GGA-PBE gives Nb in Im-3m an elastic modulus C44 of 15.19 GPa. Experiment gives it a C44 of 28.7 GPa (single crystal, 300 K).
LDA gives gallium(II) sulfide in P6̄m2, #187 (+1.5% biaxial strain in the (0001) plane) a strain energy per atom of 3.846 meV/atom and a half-trace of the in-plane stress tensor (compression negative) of 2.086 GPa.
GGA-PBE predicts that MnFeCo₂Ni₄ in P4̄m2, #115 (on the lattice of MnFeNi4Pt2) has an average DOS within approximately ±0.2 eV of the Fermi level of 0.961 states/eV per atom, a spin polarisation near the Fermi level of -56.43 % and a maximum local spin moment of 3.366 μ_B.
r2SCAN+D3(BJ) predicts that AuAlSe₂ in Pmn2₁, #31 (+2.4% uniaxial strain along [100]) has a direction-averaged hole mass mh (harmonic mean) of 0.325 m_0.
PBE0@PBE predicts that potassium hexafluorobromate in R3̄, #148 has a computed VBM–CBM gap of 5.9 eV.
Stillinger-Weber (force field) gives CdHgSeTe in P3m1 (-2% biaxial strain in the (0001) plane) a strain energy per atom of 6.687 meV/atom and a half-trace of the in-plane stress tensor (compression negative) of -1.736 GPa.
GGA-PBEsol predicts that YLuAl₂O₆ in P3̄m1, #164 (at 20 GPa) has a mean atomic volume of 10 A^3/atom.
PBE0@PBE gives InGa₂N₃ in R3, #146 (+2.4% biaxial strain in the (0001) plane) a computed smallest direct gap of 2.240 eV.
SevenNet-l3i5 (machine-learned potential) gives a 2D slab of In₂TeSe (-2% uniaxial strain in its plane, at right angles to a shortest lattice vector) (remark: without LO-TO splitting) a maximum zone-center phonon frequency (no LO-TO splitting) of 195 cm^-1.
GGA-PBEsol gives Mg₃AlGaO₆ in R3m, #160 an electron effective mass m* of 0.33 m_0.
r²SCAN gives MoSTe in R3m, #160 (+3% biaxial strain in the (0001) plane, other dimensions held) a computed VBM–CBM gap of 0.3 eV.
LDA gives Ge₅Si₂C in P3m1, #156 (-3% uniaxial strain along [11-20]) (remark: doubtful) an average DOS within approximately ±0.2 eV of the Fermi level of 0.084 states/eV per atom.
LDA predicts that rutile-type silica has a direction-averaged optical dielectric constant of 3.500. Experiment gives SiO2 (phase not stated) an electronic permittivity of 2.3 (square of refractive index).
GGA-PBEsol gives Ru₃Co in Pmm2, #25 a calculated density of 11.95 g cm⁻³, a mean nearest-neighbor separation of 2.565 Å, an a of 2.661 Å, a lattice parameter b of 4.149 Å, a lattice parameter c of 4.558 Å and a mean distance between the cobalt site and the 12 closest atoms of 2.603 Å.
HSE06@PBE predicts that GeBiSb3Te7 in P3m1 (+2% biaxial strain in the (0001) plane) (remark: doubtful: the step to a band edge, which was taken from another method's bands, may not hold here) has a computed smallest direct gap of 0.257 eV.
PBE+D3(BJ) predicts that SrAgBi in P6₃/mmc, #194 has a computed VBM–CBM gap of 0.0 eV.
r²SCAN predicts that W2MoGe3Si3 in I4mm (-2% biaxial strain in the (001) plane) has an average DOS within approximately ±0.2 eV of the Fermi level of 0.148 states/eV per atom, a strain energy per atom of 18.07 meV/atom and a half-trace of the in-plane stress tensor (compression negative) of -10.22 GPa.
r²SCAN predicts that Cs₂PbSnBr₆ in P4/mmm, #123 (P4/mmm order with 67% unlike pairs) has a calculated density of 4.358 g cm⁻³ and a mean nearest-neighbor separation of 3.171 Å.
GGA-PBEsol gives SrHfC₃N₆ in R3, #146 an a of 6.474 Å, a lattice parameter c of 14.49 Å, a calculated density of 3.659 g cm⁻³, a mean nearest-neighbor separation of 1.436 Å, a distance from nitrogen to the closest atom in its first coordination shell of 1.226 Å and a distance from nitrogen to the furthest atom in its first coordination sphere of 1.232 Å.
GGA-PBEsol gives RhCo₁₁ in Pmm2, #25 (at 10 GPa) a mean atomic volume of 10 A^3/atom.
GGA-PBE predicts that SnGe₂SiO₈ in C2, #5 (+3% biaxial strain in the (100) plane, other dimensions held) has a computed smallest direct gap of 2.956 eV.
SevenNet-l3i5 (machine-learned potential) gives ScAlO3 in I4/mcm (remark: without LO-TO splitting) a maximum zone-center phonon frequency (no LO-TO splitting) of 857 cm^-1.
GGA-PBE gives A15 V₃Pb in Pm3̄n, #223 (-0.8% uniaxial strain along [111]) a mean atomic volume of 16 A^3/atom. In experiments on unstrained V3Pb (Pm-3n), the volume is 15.04 Å³/atom (diffraction).
GGA-PBEsol predicts that lithium bismuthate in R3c, #161 (remark: without LO-TO splitting) has a maximum zone-center phonon frequency (no LO-TO splitting) of 613 cm^-1.
SevenNet-l3i5 (machine-learned potential) gives Pb2SeTe in R-3m a mean atomic volume of 33 A^3/atom.
TPSS predicts that Fe₄AsP in P4mm, #99 has a magnetization M of 0.0 μB/atom.
HSE predicts that AlSi2TaO8 in I-4m2 (on the lattice of ScSi2TaO8) has a computed VBM–CBM gap of 5.2 eV.
GGA-PBEsol predicts that YSc₂N₃ in P3̄m1, #164 (-1.5% biaxial strain in the (0001) plane) has a strain perpendicular to the (0001) plane of 0.716 %.
PBE+D3(BJ) gives wurtzite ZnTe in P63mc (+2.4% biaxial strain in the (0001) plane, other dimensions held) a strain energy per atom of 10.36 meV/atom and a half-trace of the in-plane stress tensor (compression negative) of 2.586 GPa.
r²SCAN predicts that Na₃Mn₂FeO₆ in P1̄, #2 has a magnetization M of 0.0 μB/atom.
GGA-PBE predicts that VNbS₄ in Cmmm, #65 (+1% biaxial strain in the (001) plane) has an a of 8.388 Å, a lattice parameter b of 8.464 Å, a lattice parameter c of 3.293 Å, a calculated density of 3.866 g cm⁻³, a mean nearest-neighbor separation of 2.380 Å and a distance from niobium to the closest atom in its first coordination shell of 2.422 Å.
GGA-PBE gives AuInS2 in P3m1 an elastic modulus C33 of 14.69 GPa and an elastic modulus C44 of 3.46 GPa.